DFT results

lanthanum scandium antimonide (LaScSb) in #139, neutral antisite antimony on the scandium sublattice, 30-atom cell
functional: GGA-PBEsol
mean outward relaxation of the nearest neighbours around the defect: -0.014 Å
largest host-atom relaxation distance: 0.305 Å

intermetallic Fe5PtNi4 in #10
functional: GGA-PBE
lattice parameter a: 4.447 Å
unit-cell parameter b: 2.579 Å
unit cell dimension c: 10.52 Å
∠(a, c) of the conventional cell: 98.45 deg

RhPt in R-3m
functional: SevenNet-l3i5 (machine-learned potential)
formation energy per atom: -0.02 eV atom⁻¹

TaGe2, (0001) film, about 9 Å thick, with Al for the outermost Ge
functional: WC
vacuum work function: 4.35 eV

intermetallic TiAl4 in #71, neutral hydrogen at an interstitial site, 35-atom cell
functional: GGA-PBE
density of states within about 0.4 eV of the Fermi energy: 0.624 states/eV per atom

lanthanum palladium arsenide (LaPd2As2) in #139, (100) surface, 12.7 Å film
functional: LDA
surface energy γ: 1.30 J/m^2

Sn2SSe3 in #7
functional: PET-OMat-S+D3(BJ) (machine-learned potential)
atomic volume: 25.0 Å³ per atom

GaPO4 in I-4, (100) surface, 7.4 Å film
functional: SCAN
E_vac − E_CBM: 5.30 eV

molybdenum chromium boride (MoCrB4) in #166
functional: GGA-PBE
formation energy per atom: -0.42 eV atom⁻¹

Pb3Sn2SeTe4(100) surface in #107, 8.9 Å film
functional: GGA-PBEsol
E_vac − E_CBM: 4.11 eV

K2CdSe2O6 in #166
functional: HSE06@PBE
computed maximum gap around the Fermi energy: 5.470 eV
computed E_LUMO − E_HOMO: 5.470 eV
experiment: band gap = 4.77 eV (powder, UV-vis diffuse reflectance)

WGeSi(100) surface in #107, 8.1 Å film
functional: GGA-PBEsol
vacuum work function: 4.91 eV

MoNiSi in F-43m
functional: GGA-PBE
formation energy per atom: 0.02 eV atom⁻¹

InAlSeTe in #156, ultrathin sheet, 3 layers
functional: PBE0@PBE
computed energy band gap: 1.84 eV

ScGaN2 in Pmn21, (100) surface, 6.7 Å film
functional: GGA-PBEsol
surface energy γ: 1.46 J/m^2

FeCuCo2Mn2Ni2 in #99
functional: r²SCAN
maximum site-projected spin moment: 3.463 Bohr magnetons

indium gallium arsenide (InGaAs2) in #156, neutral arsenic vacancy defect (site 3 of 6), 48-atom cell
functional: revPBE+D3(BJ)
remark: doubtful: the moment doesn't fit the electron count, so bands are partly filled on this k-mesh
net magnetic moment of the simulation cell (spin only): 0.720 Bohr magnetons
maximum site-projected spin moment: 0.110 Bohr magnetons

In2TeS in Pmn21, (100) surface, 6.4 Å film
functional: GGA-PBE
surface energy γ: 0.29 J/m^2

barium manganese antimonide (BaMn2Sb2) in #139, (101) surface, 8.4 Å film
functional: LDA
remark: not the ground state
magnetic moment: 0.78 μB per atom

tantalum niobium molybdenum arsenide (TaNbMo2As8) in #8
functional: SCAN
density of states within about 0.4 eV of the Fermi energy: 0.301 states/eV per atom

PVC2, sheet
functional: r²SCAN
remark: doubtful
E_vac − E_VBM: 6.44 eV

strontium calcium telluride (SrCaTe2) in #123, (110) surface, 9.7 Å film
functional: HSE06@PBE
computed energy band gap: 2.74 eV

tetragonal AgGaS2(110) surface, 6.1 Å film
functional: GGA-PBE
E_vac − E_CBM: 4.07 eV

zinc-blende CuCl, tellurium substitutional on chlorine, 1 in 16
functional: PW91
computed maximum gap around the Fermi energy: 0.611 eV
computed E_LUMO − E_HOMO: 0.000 eV
experiment: undoped CuCl (sphalerite, F-43m): band gap = 3.4 eV (4.2 K, direct)

ruthenium nickel silicide (Ru2NiSi6) in #71, (100) surface, 5.8 Å film
functional: GGA-PBE
vacuum work function: 4.77 eV

Ga2SSe, ultrathin sheet
functional: r²SCAN+D3(BJ)
remark: doubtful
E_vac − E_CBM: 3.72 eV

indium aluminum oxide (InAlO3) in #160, (11-20) surface, 4.9 Å film
functional: GGA-PBEsol
mean nearest-neighbour distance: 1.869 Å
film thickness measured between the outermost atomic centers: 4.364 Å
shortest interatomic contact: 1.741 Å

SnSi3C2Ge2 in #25, phosphorus substitutional on carbon (next to 4 Si), 1 in 8
functional: LDA
density of states within about 0.4 eV of the Fermi energy: 0.273 states/eV per atom

InAl4P3As2 in #8, neutral phosphorus vacancy defect (next to 3 Al and 1 In), 30-atom cell, from the pure elements
functional: GGA-PBE
formation energy: 3.66 eV

CdSnS3 in R32, Sb substituting for Sn, 1 in 6
functional: GGA-PBEsol
lattice parameter a: 6.612 Å
unit cell dimension c: 17.55 Å
doped-site bond distance d_avg, averaged over the 6 nearest neighbours: 2.633 Å
relative change in volume per atom: 0.706 %

TaNbP2 in Pmm2
functional: GGA-PBE
remark: doubtful
density of states within about 0.2 eV of the Fermi energy: 0.107 states/eV per atom

AgBiS2 in R-3m, (11-20) surface, 8.1 Å film
functional: GGA-PBE
mean nearest-neighbour distance: 2.478 Å
film thickness measured between the outermost atomic centers: 6.715 Å
shortest interatomic contact: 2.361 Å